r2SCAN run on Cs₂O, (11-20) film, slab thickness of about 8 Å finished: ionization potential = 1.90 eV
r2SCAN run on tetragonal FeZr₂ (101), 6.3-Å-thick slab finished: work function = 3.81 eV
PBE run on ZnBaPF (P4/nmm) finished: volume = 20.9 Å³/atom [measured: volume 20.42 Å³/atom (293 K, diffraction)]
r2SCAN+rVV10 run on SnPtSe4 (P2/c), sheet, 2 layers finished: ionization potential = 5.97 eV
MACE-MPA-0 (machine-learned potential) run on SnSi₂S₃O₃ (P1) finished: volume = 19.2 Å³/atom
LDA run on HfZrTi2Si8 (Cm), Mg substituting for Ti, 1 in 4 finished: density of states within about 0.4 eV of the Fermi level = 0.259 states/eV per atom
HSE06@PBE run on Hf₃S₅Se (Cm), sheet, thickness 1 layer finished: ionization potential = 6.56 eV
PBE run on ordered W₀.₅Mo₀.₅Al₅ (P312), neutral molybdenum on the aluminum site (Mo_Al) (site 2 of 5), 36 atoms/cell finished: mean outward shift of the defect site's first shell of neighbours = 0.003 Å, largest shift of a host atom = 0.066 Å
PBEsol run on LaBO3 (Pnma), (010) surface, 7.6 Å film finished: mean distance to the nearest neighbour = 1.568 Å, distance between the film's outermost nuclei = 7.234 Å, shortest distance between two atoms = 1.342 Å
PET-OMat-S (machine-learned potential) run on Cd₂SnSe₂Te (P3m1), selenium-site phosphorus (P_Se) (next to 3 Cd and 3 Sn), 1/8 substitution finished: substitution energy = 1.18 eV
PBE run on damiaoite (In₂Pt), (111) face, 11.2-Å-thick slab finished: mean distance to the nearest neighbour = 2.777 Å, distance between the film's outermost nuclei = 9.151 Å, shortest distance between two atoms = 2.763 Å
LDA run on pyrite-type ZnSe₂ (110), 9.0-Å-thick slab finished: electron affinity = 4.69 eV
LDA run on CdSe (Fm-3m) (remark: doubtful) finished: density of states within about 0.2 eV of the Fermi level = 0.228 states/eV per atom
PET-OMat-S (machine-learned potential) run on diamond-cubic Ge (110) (Fd-3m), 10.1 Å layer with hydrogen surface passivation finished: surface energy relative to the bulk and H2 molecules = 0.261 J/m²
PBE+D3(BJ) run on Janus PtSSe (P3m1), sheet, thickness 1 layer finished: formation energy = -0.25 eV/atom
PBEsol+D3 run on Ge₂SiN₄ (Cc), neutral lithium at an interstitial site (Liᵢ), 28-atom cell, chemical potentials of the pure elements (remark: doubtful: it includes the strain energy of another functional's geometry) finished: formation energy = 2.78 eV
HSE06 run on Bi2Te3, neutral Bi-on-Te antisite (6-fold site) in a sheet, 35-atom cell (remark: doubtful) finished: net spin moment of the cell = 1 μB
GFN1-xTB (tight binding) run on Al₅GaAsP₅ (Pmm2) finished: bulk modulus = 70 GPa
r2SCAN+D3(BJ) run on WNbSSe₃ (P3m1), neutral selenium on the sulfur site (Se_S), 24-atom cell, chemical potentials of the pure elements finished: formation energy = 0.42 eV
PET-MAD-S 1.6 (machine-learned potential) run on W3MoSi8 (Immm) finished: shear modulus (Hill average) = 175.2 GPa, Young's modulus (Hill average) = 406.9 GPa, Poisson's ratio (Hill average) = 0.162, longitudinal speed of sound in a polycrystal = 6.918 km/s, transverse speed of sound in a polycrystal = 4.395 km/s, elastic Debye temperature = 607.2 K
PBEsol run on In6As5Sb (P3m1), neutral Sb-on-In antisite (site 6 of 6), 36-atom cell (remark: doubtful) finished: net spin moment of the cell = 0.233 μB, largest spin moment on one atom = 0.021 μB
MACE-MPA-0 (machine-learned potential) run on CrMnTe2 (R3m) finished: volume = 31.9 Å³/atom
rVV10 run on orthorhombic GeS (Pnma), sheet, 2 layers finished: calculated band gap = 1.58 eV [measured: GeS (Pnma): band gap 1.6 eV (nanostructure, 60 layers, absorption edge)]
PBEsol run on V₂MgO₆ (110) (C2/m), 6.5-Å-thick slab finished: electron affinity = 4.93 eV
optB88-vdW run on TaNb3 (Fm-3m) finished: density of states within about 0.4 eV of the Fermi level = 1.375 states/eV per atom, energy of mixing from Nb and Ta in the Im-3m structure = 1.035 meV/atom
HSE06 run on Li₂AgNaS₂ (P-4m2) finished: calculated band gap = 2.68 eV
SevenNet-0 (machine-learned potential) run on Ag₂Li₃F₅ (Immm) (remark: doubtful: it relaxed to a cell whose proportions differ from the given one's by over 8%) finished: formation energy = -2.04 eV/atom
r2SCAN run on BiNbLi₂O₆ (11-20) (R-3), 7.8-Å-thick slab finished: ionization potential = 7.36 eV
PBE run on NiPtGe₂ (010) (Pmc2₁), 6.0-Å-thick slab finished: work function = 4.69 eV
PBE run on SnCuAg₂ (100) (Pmmn), 9.4-Å-thick slab finished: work function = 4.39 eV
rev-vdW-DF2 run on SrCu4As2 (R-3m), Si substituting for As, 12.5% Si finished: density of states within about 0.4 eV of the Fermi level = 0.254 states/eV per atom
r2SCAN+rVV10 run on Co (Fd-3m), (111) surface, 5.6 Å film finished: calculated band gap = 0.00 eV [measured: bulk Co (phase not stated): band gap 0 eV (a metal, no gap)]